| crystal | symmetry | system | functional | remark | result | measured |
|---|---|---|---|---|---|---|
| (010)-oriented In₃Ga₃Sb₂As₄ surface | Cm | 6.4 Å thick film | PET-OMat-S (machine-learned potential) | - | E_surf 0.48 J m-2 | - |
| w-boron nitride | - | neutral B vacancy defect (Vac_B), 36-site supercell | GGA-PBEsol | doubtful: the moment doesn't fit the electron count, so bands are partly filled on this k-mesh | cell spin magnetic moment 1.682 μ_B; maximum local spin moment 0.406 μ_B | - |
| YScInN₃ | C2/m | Ge atom occupying an In lattice site (Ge_In), doped with 16.7% germanium | r²SCAN | - | calculated maximum gap around the Fermi energy 1.211 eV; calculated occupied-unoccupied gap 0.000 eV | - |
| (11-20)-oriented AgIn surface | P-6m2 | 4.8 Å thick film | DFT-LDA | - | work function 4.42 eV | - |
| (111)-oriented vacancy-ordered double perovskite cesium tin(IV) iodide surface | - | 20.9 Å thick film | PBE+D3 | - | ionisation energy 5.70 eV | Cs2SnI6 (Fm-3m): ionisation energy = 5.94 eV (powder, 300 K, UPS) |
| alpha-tin monoxide | P4/nmm | nanosheet, 1L | PBE+D3(BJ) | - | ionisation energy 5.44 eV | SnO (P4/nmm): ionisation energy = 4.65 eV (film, p-type, measured in air, photoelectron spectroscopy in air) |
| (11-20)-oriented ordered In₀.₅Ga₀.₅Sb surface | P3m1 | 9.1 Å thick film | GGA-PBE | - | E_surf 0.30 J m-2 | - |
| rhombohedral ZnIn2S4 | R3m | - | r2SCAN+D4 | - | formation energy per atom -0.81 eV atom⁻¹ | - |
| (110)-oriented zincblende gallium arsenide surface | F-43m | 12.2 Å thick film | HSE06@PBE | - | calculated smallest direct gap 1.457 eV | bulk GaAs (F-43m): band gap = 1.43 eV (bulk) |
| HfTiO4 | P21/m | neutral Ti vacancy, 24-atom cell, from the pure elements | MACE-MPA-0 (machine-learned potential) | - | formation energy 12.66 eV | - |
| ordered In₀.₅Sc₀.₅N | Cm | neutral Sc vacancy defect (Vac_Sc) (site 2 of 3), 36-atom cell, chemical potentials of the pure elements | PET-OMat-S (machine-learned potential) | - | formation energy 9.90 eV | - |
| (110)-oriented Hf₃C₂N surface | I4/mmm | 6.9 Å thick film | GGA-PBEsol | - | DOS near EF (about ±0.2 eV) 0.216 states/eV per atom | - |
| La2Zn6Sn2Ge | Amm2 | - | PET-OMat-S (machine-learned potential) | - | mean atomic volume 21.5 Å3/atom | - |
| (111)-oriented cubic strontium fluoride surface | - | 16.6 Å thick film | HSEsol | - | ionisation energy 9.41 eV | SrF2 (Fm-3m): ionisation energy = 10.96 eV (printed as work function, Fermi energy plus half the gap) |
| ordered Cd₀.₅Zn₀.₅O | R-3m | - | PBE+D4 | doubtful: the average over energy may be far from the value at the Fermi level itself, and can even change the other way | DOS near EF (about ±0.4 eV) 0.022 states/eV per atom | - |
| ZrMoIr2Si2 | Pmn21 | - | DFT-LDA | doubtful: it includes the strain energy of another functional's geometry | formation energy per atom -0.86 eV atom⁻¹ | - |
| (010)-oriented Ti₃CrCN₃ surface | Cm | 4.5 Å thick film | PET-OMat-S (machine-learned potential) | - | E_surf 2.62 J m-2 | - |
| Cd6S3Te2Se | P31m | - | PET-OMat-S+D3(BJ) (machine-learned potential) | - | GH 11.85 GPa; isotropic Young's modulus in the Voigt–Reuss–Hill (VRH) scheme 32.90 GPa; highest zone-center phonon frequency of the computed cell 261.5 cm^-1; formation energy referenced to the P3m1 phases of Cd₂SSe and Cd₂STe -0.938 meV per atom; Poisson's ratio (Voigt–Reuss–Hill average) 0.388; polycrystalline P-wave velocity 3.489 km/s | - |
| ordered Cs₀.₂₅K₀.₇₅Cl | Im-3m | - | HSE06@PBE | - | calculated Eg 6.61 eV | - |
| LaYAl6 | P-6m2 | (11-20) surface, 6.4 Å film | GGA-PBEsol | - | DOS near EF (about ±0.2 eV) 0.751 states/eV per atom | - |
| CoAuSi₂ | Pmn2₁ | - | PET-OMat-S (machine-learned potential) | - | GH 28.65 GPa; isotropic Young's modulus in the Voigt–Reuss–Hill (VRH) scheme 80.63 GPa | - |
| moganite (silica) | C2/c | (001) surface plane, 3.4 Å thick film | WC | - | ionisation energy 8.49 eV | SiO2 (amorphous): ionisation energy = 9.4 eV |
| Ni₃Sn₂Bi₂ | C2/m | - | GGA-PBEsol | - | mean atomic volume 19.0 Å3/atom | - |
| Zr₂Au | I4/mmm | - | GGA-PBE | - | mean atomic volume 21.3 Å3/atom | volume = 20.52 Å³/atom (diffraction) |
| SnGe4STe4 | R3m | Br substituting for Te (site 2 of 4), 8.33% Br | r2SCAN+rVV10 | - | calculated maximum gap around the Fermi energy 0.517 eV; calculated occupied-unoccupied gap 0.000 eV | - |
| Fe₂Sc₃InS₈ | R-3m | - | GGA-PBE | - | magnetic moment per atom 0.57 μB per atom | - |
| Pb₃HgSeTe₃ | Amm2 | - | GGA-PBEsol | - | incompressibility 31 GPa | - |
| SnSiGe2 | Cm | neutral Sn vacancy (site 2 of 3), 36-atom cell | GGA-PBEsol | - | mean outward relaxation of the nearest neighbours around the defect -0.686 angstrom; largest atomic shift in the host crystal 2.051 angstrom | - |
| Na₅ReO₆ | C2/m | neutral O vacancy defect (Vac_O) (site 1 of 2), 36-atom cell, chemical potentials of the pure elements | LAK | doubtful: it includes the strain energy of another functional's geometry | formation energy 4.18 eV | - |
| Hg₃STe₂ | P3m1 | - | r²SCAN | - | a-axis length 4.505 angstrom; c-axis lattice parameter 11.04 angstrom; calculated density 7.606 g/cc; average nearest-neighbor distance ⟨dNN⟩ 2.707 angstrom; Hg–neighbour distance averaged over the 4 closest atoms 2.764 angstrom | - |
| (010)-oriented V₂NbTa₂C₅ surface | Immm | 4.4 Å thick film | GGA-PBE | - | DOS near EF (about ±0.2 eV) 0.459 states/eV per atom | - |
| 1T-tantalum disulfide | - | - | DFT-LDA | - | mean atomic volume 17.6 Å3/atom | TaS2 (Fmm2): volume = 35.06 Å³/atom (diffraction) |